First-principles data

At the DFT (LDA) level, 2H-CuScO2 (P63/mmc) shows a density of 4.768 g/cm³, a mean distance to the nearest neighbour of 1.870 Å, a lattice constant a of 3.174 Å, a lattice constant c of 11.22 Å and a mean distance from the Sc site to its 6 nearest neighbours of 2.091 Å. When CuScO2 (P63/mmc) is measured, a = 3.216, c = 11.408 Å (50 K, diffraction).
At the DFT (PBEsol) level, β1-trinickel silicide (+1% (001) biaxial strain) shows a density of 8.102 g/cm³, a mean distance to the nearest neighbour of 2.447 Å, a shortest distance from Ni to its first shell of neighbours of 2.447 Å, a longest distance from Ni to its first shell of neighbours of 2.472 Å and a strain normal to the (001) plane of -1.042 %. In experiments on unstrained Ni3Si (Pm-3m), the density is 7.87 g/cm³.
According to DFT (PBE), TlBe2BO3F2 (R32, no. 155) has a density of 4.473 g/cm³, a mean distance to the nearest neighbour of 1.627 Å, a lattice constant a of 4.471 Å, a lattice constant c of 20.53 Å and a mean distance from the Tl site to its 6 nearest neighbours of 2.890 Å. In the lab, it shows a = 4.439, c = 19.942 Å (293 K, diffraction).
At the DFT (r2SCAN) level, NbTaCSi (R3m, no. 160) shows a density of 9.227 g/cm³, a mean distance to the nearest neighbour of 2.319 Å, a lattice constant a of 3.170 Å, a lattice constant c of 19.48 Å and a mean distance from the Nb site to its 3 nearest neighbours of 2.190 Å.
At the DFT (PBEsol) level, Ag2NiGeTe4 (I-42m, no. 121) shows a density of 7.773 g/cm³, a mean distance to the nearest neighbour of 2.621 Å, a lattice constant a of 7.912 Å, a lattice constant c of 5.852 Å and a mean distance from the Ni site to its 4 nearest neighbours of 2.462 Å.
At the DFT (PBE) level, TaW2Cr2 (I4/mmm, no. 139) shows a density of 14.60 g/cm³, a mean distance to the nearest neighbour of 2.651 Å, a lattice constant a of 3.085 Å, a lattice constant c of 15.60 Å and a mean distance from the Cr site to its 8 nearest neighbours of 2.619 Å.
According to DFT (PBEsol), ZnSiN2 (zinc silicon nitride) (P3m1, no. 156) has a density of 4.825 g/cm³, a mean distance to the nearest neighbour of 1.781 Å, a lattice constant a of 3.044 Å, a lattice constant c of 5.210 Å and a mean distance from the Si site to its 4 nearest neighbours of 1.820 Å.
According to rev-vdW-DF2, Zn2Ge3Pb3O8 (P4mm, no. 99) has a density of 6.806 g/cm³, a mean distance to the nearest neighbour of 2.124 Å, a lattice constant a of 3.867 Å, a lattice constant c of 17.91 Å and a mean distance from the Pb site to its 4 nearest neighbours of 2.313 Å.
According to DFT (PBE), MgCu2Te2 (P-4m2) has a density of 5.527 g/cm³, a mean distance to the nearest neighbour of 2.707 Å, a lattice constant a of 4.626 Å, a lattice constant c of 5.709 Å and a mean distance from the Te site to its 6 nearest neighbours of 2.742 Å.
At the rVV10 level, YPbSbI2 (P-6m2, no. 187) shows a density of 4.401 g/cm³, a mean distance to the nearest neighbour of 3.206 Å, a lattice constant a of 4.918 Å, a lattice constant c of 12.10 Å and a mean distance from the Sb site to its 3 nearest neighbours of 2.839 Å.
At the DFT (PBE) level, Al8P5As3 (Pm, no. 6) shows a density of 2.833 g/cm³, a mean distance to the nearest neighbour of 2.400 Å, a lattice constant a of 6.832 Å, a lattice constant b of 3.945 Å, a lattice constant c of 12.95 Å and a β of the conventional cell of 90.00 °.
At the PBE+D3(BJ) level, Bi4Se3Te3 (P2/m, no. 10) shows a density of 7.811 g/cm³, a mean distance to the nearest neighbour of 2.970 Å, a lattice constant a of 7.390 Å, a lattice constant b of 4.267 Å, a lattice constant c of 10.09 Å and a β of the conventional cell of 103.6 °.
According to PBE+D3(BJ), InGaSe2Te (R3m, no. 160) has a density of 6.347 g/cm³, a mean distance to the nearest neighbour of 2.726 Å, a lattice constant a of 3.974 Å, a lattice constant c of 26.98 Å and a mean distance from the In site to its 6 nearest neighbours of 2.799 Å.
According to PBE+D3(BJ), Sc2HgO2Te2 (R3m, no. 160) has a density of 6.291 g/cm³, a mean distance to the nearest neighbour of 2.372 Å, a lattice constant a of 3.587 Å, a lattice constant c of 41.04 Å and a mean distance from the O site to its first shell of neighbours of 2.278 Å.
At the DFT (PBEsol) level, L11 NiCu (R-3m) shows a density of 9.423 g/cm³, a mean distance to the nearest neighbour of 2.472 Å, a lattice constant a of 2.472 Å, a lattice constant c of 12.21 Å and a shortest distance from Ni to another atom of 2.472 Å.
At the DFT (PBEsol) level, Li2MgNb2O7 (I4/mmm, no. 139) shows a density of 4.074 g/cm³, a mean distance to the nearest neighbour of 2.011 Å, a lattice constant a of 3.900 Å, a lattice constant c of 18.01 Å and a mean distance from the Mg site to its 12 nearest neighbours of 2.666 Å.